Simulation summary

Task: estimate the MACE-MPA-0 (machine-learned potential) result for a (100)-oriented UPS surface (P4/nmm) (thickness t = 7.4 Å).
Answer: surface formation energy 1.10 J m-2

Task: estimate the r2SCAN result for MgHgZn2S4 (R3m).
Answer: formation enthalpy -0.94 eV per atom

Task: estimate the SevenNet-0 (machine-learned potential) result for YNbAsO (P4/nmm) (remark: without LO-TO splitting).
Answer: highest optical phonon frequency at Γ 416 cm⁻¹

Q: What does r2SCAN+SOC give for a gallium-on-zinc substitution in AgCuZnSnTe4 (I-4) (1-in-5 replacement) (remark: doubtful: it includes the strain energy of another functional's geometry)?
A: The substitutional energy is 0.41 eV.

Q: What does r2SCAN give for a (11-20) film of HgSnBi2 (about 9 Å thick ({110} on the underlying cubic axes), with Zn for the outermost Hg) (remark: doubtful)?
A: The electronic density of states near the Fermi level (within about 0.2 eV) is 0.487 states/eV per atom.

Q: What does HSE06 give for SrCu2B2O6 (I4/mcm) (remark: not the ground state)?
A: The theoretical energy gap between occupied and unoccupied states is 3.356 eV and the largest single-site spin moment (m_max) is 0.735 μB.

Task: estimate the optPBE-vdW result for a neutral silver antisite on the cobalt site (next to 4 Ag, 6 Co and 2 Ni) in Co4Ni3Ag (P2/m) (32 atoms per supercell, pure elements as reference) (remark: doubtful: it includes the strain energy of another functional's geometry).
Answer: defect formation enthalpy ΔH_f 1.04 eV

Task: estimate the r2SCAN result for a magnesium-on-scandium substitution in ScCu2O4 (C2/c) (1-in-4 replacement).
Answer: spin polarisation in the vicinity of the Fermi level 61.85 %, total magnetic moment per cell 2.97 μB and largest single-site spin moment (m_max) 0.523 μB

Q: What does r2SCAN give for a tin-on-iridium substitution in FeIr3 (Pm-3m) (1-in-24 replacement)?
A: The unit-cell edge length a is 3.828 angstrom, the avg. dopant–NN distance (12 neighbors) is 2.767 angstrom and the change in average atomic volume is 1.316 %.

Q: What does HSE12 give for a (100)-oriented BaMgY2O5 surface (Immm) (thickness t = 3.8 Å) (remark: doubtful: it includes the strain energy of another functional's geometry)?
A: The surface formation energy is 1.08 J m-2.

Q: What does r2SCAN+D4 give for InGa5P6 (Pmm2) (remark: doubtful: it includes the strain energy of another functional's geometry)?
A: The formation enthalpy is -0.48 eV per atom.

Q: What does PBEsol give for the (10-10) surface of WTi2O6 (P-31m) (4.3 Å film)?
A: The electronic density of states near the Fermi level (within about 0.2 eV) is 0.522 states/eV per atom, the spin polarisation in the vicinity of the Fermi level is -5.21 % and the largest single-site spin moment (m_max) is 0.314 μB.

Task: estimate the HISS result for a gallium-on-germanium substitution in Ba2FeGe2O7 (P-421m) (1-in-8 replacement) (remark: doubtful).
Answer: theoretical largest energy gap near the Fermi level 2.157 eV

Task: estimate the PBEsol result for Cr2NiB2 (Immm).
Answer: electronic density of states near the Fermi level (within about 0.4 eV) 0.630 states/eV per atom

Task: estimate the r2SCAN result for a neutral niobium antisite on the hafnium site (site 2 of 2) in Hf5NbN6 (R32) (48 atoms per supercell, pure elements as reference).
Answer: defect formation enthalpy ΔH_f 1.38 eV

Q: What does HSE06 give for a (010)-oriented La2NiTiO6 surface (P21/c) (thickness t = 11.1 Å)?
A: The largest single-site spin moment (m_max) is 1.735 μB.

Task: estimate the PET-OMat-S (machine-learned potential) result for a neutral scandium antisite on the gallium site (site 1 of 2) in ScIn3Ga2N6 (P3m1) (36 atoms per supercell, pure elements as reference).
Answer: defect formation enthalpy ΔH_f -2.62 eV

Task: estimate the PBEsol result for HfCoGe (P-62m).
Answer: magnetic moment 0.07 μB/atom

Q: What does PBEsol give for ferric arsenate (Pmn21) (remark: not the ground state)?
A: The formation enthalpy is -1.10 eV per atom.
Measurements on FeAsO4 (P21/c) find a formation enthalpy of -899 kJ/mol (298.15 K, calorimetry).

Q: What does r2SCAN give for a neutral Na vacancy (site 2 of 2) in Na2BeGeSe4 (I-4) (32-atom cell)?
A: The avg. 1NN radial relaxation around the defect (+ outward, − inward) is -0.132 angstrom and the maximum host-atom displacement is 0.444 angstrom.

Task: estimate the HSE06 result for a (0001)-oriented lutetium oxide surface (R-3c) (thickness t = 7.4 Å).
Answer: E_vac − E_VBM 4.72 eV

Task: estimate the r2SCAN result for the (010) surface of MgRhSi2 (Cmcm) (17.9 Å film).
Answer: ⟨d_NN⟩ 2.489 angstrom, slab thickness between the outermost nuclei 16.53 angstrom and min. internuclear distance 2.440 angstrom

Task: estimate the HSE06 result for a neutral Si vacancy (3-fold site) in Zr2Ru12Si7 (P-6) (42-atom cell, from the pure elements) (remark: doubtful: it includes the strain energy of another functional's geometry).
Answer: defect formation enthalpy ΔH_f 2.73 eV

Task: estimate the PET-OMAD-S (machine-learned potential) result for a neutral missing tungsten atom in Nb5W2 (I4/mmm) (supercell size: 35 atoms, chemical potential limit: W-rich).
Answer: defect formation enthalpy ΔH_f 3.37 eV